Computed values

r²SCAN predicts that Se1 Ti1 (#194) ([0001] axis strained by +1%, remaining dimensions unchanged) has a lowest optical phonon at the zone centre (negative if imaginary) of 166.9 cm⁻¹.
MACE-MPA-0 (machine-learned potential) gives Al3 Ca3 Ir1 Si2 (#189) (remark: without LO-TO splitting) a top optical phonon of 319 cm⁻¹.
PET-OMat-S (machine-learned potential) predicts that Co2 Mg1 Mn1 (#123) (ε<sub>biax</sub> = -2.25% in the (001) plane) has an energy relative to the unstrained cell of 9.174 meV/atom and a mean in-plane stress, positive in tension of -4.776 GPa.
Measurements on Sb2 Te3 (R-3m) find a hole mass of 0.34 m_e (lower valence band, pocket principal axis m2). r²SCAN+D3(BJ) predicts that Sb2 Te3 (#62) has a hole mass (harmonic mean over directions) of 0.283 m_e and a highest zone-centre vibration of the computed cell of 178.4 cm⁻¹.
HSE06 predicts that Mn3 N1 (#182) (remark: not the ground state; doubtful) has a lowest optical phonon at the zone centre (negative if imaginary) of -191.3 cm⁻¹.
Experiment gives SnS2 (2H, P-3m1) at ambient pressure a band gap of 2.2 eV (indirect). N12-SX predicts that 2H-SnS2 (P-3m1) (at 1.5 GPa) has a calculated band gap of 2.22 eV.
r²SCAN predicts that ordered Mg<sub>0.75</sub>Zn<sub>0.25</sub>S<sub>0.25</sub>Te<sub>0.75</sub> (#160) (remark: without LO-TO splitting) has a top optical phonon of 361 cm⁻¹.
Experimentally, LaZn (Pm-3m) has a volume of 26.37 Å³/atom (diffraction). mBEEF gives B2 LaZn a volume of 26.2 Å³ per atom.
r²SCAN+D3(BJ) predicts that Ag1 Al1 Ge1 O4 (#82) has a mean electronic relative permittivity of 3.051, a long-wavelength refractive index (mean over directions) of 1.747 and a birefringence (extraordinary less ordinary index) of -0.001.
r²SCAN predicts that NiZn3 (I4/mmm) has a volume of 12.6 Å³ per atom.
optPBE-vdW predicts that Mn1 O3 Zn1 (#148) has an energy of formation of -1.80 eV per atom.
AM05 predicts that Ga1 Mg2 Si1 (#5) has a calculated band gap of 0.00 eV.
PBEsol gives ordered Ga<sub>0.5</sub>Al<sub>0.5</sub>P<sub>0.5</sub>Sb<sub>0.5</sub> (#115) a calculated band gap of 0.31 eV.
r²SCAN predicts that Ag1 In1 Sn8 (#21) (with the lattice vectors of AgAuSn<sub>8</sub>) has a density of states within about 0.2 eV of the Fermi level of 0.446 states/eV per atom.
PBEsol+DMFT predicts that C3 Mo1 Si2 (#44) has a largest lasting moment of a d shell in the paramagnet of 0.346 μB, a largest instantaneous moment of a d shell of 1.796 μB and a mass enhancement of the quasiparticles of 1.241.
BLYP predicts that Ag2 Cu3 Ni1 (#10) has a density of states within about 0.2 eV of the Fermi level of 0.445 states/eV per atom.
r²SCAN gives Ga4 N3 Sb1 (#156) (with the lattice vectors of Ga<sub>4</sub>N<sub>3</sub>As) a lowest optical phonon at the zone centre (negative if imaginary) of -44.39 cm⁻¹.
PET-OMAD-S (machine-learned potential) gives Ga1 Mg1 Si1 Y3 (#139) a volume of 23.0 Å³ per atom.
BEEF-vdW gives B3 K1 S5 (#1) (+1.2% uniaxial strain parallel to [010]) a calculated band gap of 2.71 eV.
vdW-DF3-opt1 predicts that Ag1 Cu2 (#63) (remark: doubtful: it includes the strain energy of another functional's geometry) has an energy of formation of 0.10 eV per atom.
HSE06 predicts that Li1 N1 O1 Si1 (#59) has a calculated band gap of 5.61 eV.
HSE06 predicts that In3 Pd2 (#164) ([0001] axis strained by +2.4%, remaining dimensions unchanged) has a density of states within about 0.2 eV of the Fermi level of 0.247 states/eV per atom and a uniaxial stress, positive in tension of 3.921 GPa.
r²SCAN predicts that K3H3Br2ClI3 (P1) has a mean electron mass of 0.40 electron masses.
SevenNet-l3i5 (machine-learned potential) gives Au3 V1 (#139) (remark: not the ground state; doubtful: it relaxed to a cell whose proportions differ from the given one's by over 8%) an energy of formation of 0.06 eV per atom.